Computed values

According to GGA-PBEsol, CaH4O2BrCl (Imm2, No. 44) has a static dielectric constant of 4.5.

At the r²SCAN level, 3R-copper aluminum dioxide (remark: without LO-TO splitting) shows a highest zone-center phonon of 773 cm⁻¹. In the lab, it shows a highest zone-centre phonon of 767.2 cm⁻¹ (rhombohedral delafossite, Raman spectroscopy).

According to LDA, SrSiAs2 (I-42d, No. 122) has a volume of 24.1 Å³ per atom.

According to r²SCAN, Au3Cu5 (Cmmm, No. 65) (at 6 GPa) has a volume of 13.4 Å³ per atom.

According to mBEEF, NbSi3CGe3 (Amm2, No. 38) has a volume of 15.3 Å³ per atom.

At the HSE12 level, antifluorite Rh2As (remark: without LO-TO splitting) shows a highest zone-center phonon of 253 cm⁻¹.

According to SOGGA, TiZn2Si (P4/mmm, No. 123) (ε_biax = +2% in the (001) plane) has a volume of 14.0 Å³ per atom.

At the HSE06+D3(BJ) level, MgNbVO2F8 (Cm) (+2.4% uniaxial strain along [100]) shows a computed band gap of 4.80 eV.

According to GGA-PBEsol, TiCr5 (C2/m, No. 12) (-2.4% (010) biaxial strain, out-of-plane dimension fixed) has a lowest optical phonon at the zone centre (negative if imaginary) of 238.8 cm⁻¹.

At the mBJ level, Sr2AgAs (R-3m, No. 166) shows a hole mass (harmonic mean over directions) of 1.616 m_e.

According to GGA-PBEsol, TaSi5Mo2Ru4 (I4/mmm) has an elastic constant C33 of 408.0 GPa, an elastic constant C44 of 87.72 GPa, a Poisson's ratio (Hill average) of 0.344, a longitudinal speed of sound in a polycrystal of 6.337 km/s, a transverse speed of sound in a polycrystal of 3.094 km/s and an elastic Debye temperature of 436.5 K.

At the PET-OMAD-S (machine-learned potential) level, VIr (Pmma, No. 51) shows a lowest optical phonon at the zone centre (negative if imaginary) of 81.21 cm⁻¹.